DFT results

Y4NiCu3 (space group P4/mmm) was studied in DFT (r2SCAN), where its computed energy band gap equals 0.00 eV.

Within TASK, CuKCl2 (space group R-3m) (+2% biaxial strain in the (0001) plane) is found to have a computed energy band gap of 4.78 eV.

Cd2MgSe3 (space group P3m1) was studied in MN12-SX, where its computed energy band gap equals 1.87 eV.

Li2TeBr6 (space group R-3) was studied in r2SCAN+D3(BJ), where its computed energy band gap equals 2.79 eV.

Li3NbO4 (space group I4/mmm) was studied in hybrid DFT (HSE06), where its computed energy band gap equals 2.61 eV.

Within DFT (r2SCAN), Ca2CN2BrI (space group Cm) is found to have a computed energy band gap of 4.36 eV.

InLiRbCsH6 (space group P3m1) (+1.6% biaxial strain in the (0001) plane, other dimensions held) was studied in WC, where its computed energy band gap equals 1.40 eV.

trigonal Se (+1.6% biaxial strain in the (11-20) plane) was studied in r2SCAN+D3(BJ), where its computed energy band gap equals 0.95 eV. Experiment gives unstrained Se (hexagonal selenium, P3121) a band gap of 1.8 eV (quoted experimental value).